First-principles data

orthorhombic CuMg₄O₅ (Pnnm, #58), compare: mixture
functional: PBEsol
volume V from the PBE functional revised for solids (PBEsol): 9.43 Å³/atom
E_f (PBEsol): -2.293 eV atom⁻¹
PBEsol max. site moment: 0.38 μ_B

cubic V₆Ni₁₆Si₇ (Fm3̄m, #225), compare: elements
functional: PBEsol
volume V from the PBE functional revised for solids (PBEsol): 11.25 Å³/atom
E_f (PBEsol): -0.522 eV atom⁻¹
PBEsol max. site moment: 0.83 μ_B

Al3O4(OH) (Cc), compare: mixture
functional: PBEsol
volume V from the PBE functional revised for solids (PBEsol): 8.03 Å³/atom
E_f (PBEsol): -2.749 eV atom⁻¹

tetragonal Y₃Ni₈Ge₈ (I4/mmm, #139), compare: mixture
functional: PBEsol
volume V from the PBE functional revised for solids (PBEsol): 14.96 Å³/atom
E_f (PBEsol): -0.628 eV atom⁻¹

cubic Sm₃Ru₄Ge₁₃ (Pm3̄n, #223), compare: mixture
functional: PBEsol
remark: 4f levels left out
volume V from the PBE functional revised for solids (PBEsol): 18.11 Å³/atom
E_f (PBEsol): -0.492 eV atom⁻¹
measured: volume = 18.32 Å³/atom (diffraction)

monoclinic MgHf₄Nb₆Sn₄C₈ (P2/m, #10), compare: mixture
functional: PBEsol
volume V from the PBE functional revised for solids (PBEsol): 15.15 Å³/atom
E_f (PBEsol): -0.652 eV atom⁻¹

rhombohedral CaZrSb₂ (R3̄m, #166), compare: mixture
functional: PBEsol
volume V from the PBE functional revised for solids (PBEsol): 27.07 Å³/atom
E_f (PBEsol): -0.836 eV atom⁻¹

tetragonal TaMo₇Ge₄Si₁₂ (P4/mmm, #123), compare: mixture
functional: PBEsol
volume V from the PBE functional revised for solids (PBEsol): 13.78 Å³/atom
E_f (PBEsol): -0.504 eV atom⁻¹

orthorhombic YIrSi (Pnma, #62), compare: mixture
functional: PBEsol
volume V from the PBE functional revised for solids (PBEsol): 17.51 Å³/atom
E_f (PBEsol): -1.106 eV atom⁻¹

orthorhombic Pt₃Sn₂ (Cmcm, #63), compare: mixture
functional: PBEsol
volume V from the PBE functional revised for solids (PBEsol): 18.61 Å³/atom
E_f (PBEsol): -0.470 eV atom⁻¹

full-Heusler Fe₂TiGe (Fm3̄m, #225), compare: mixture
functional: PBEsol
volume V from the PBE functional revised for solids (PBEsol): 11.65 Å³/atom
E_f (PBEsol): -0.557 eV atom⁻¹

orthorhombic SnSO₄ (Pnma, #62), compare: mixture
functional: PBEsol
volume V from the PBE functional revised for solids (PBEsol): 13.90 Å³/atom
E_f (PBEsol): -1.446 eV atom⁻¹
measured: volume = 13.87 Å³/atom (diffraction), formation enthalpy = -887 kJ/mol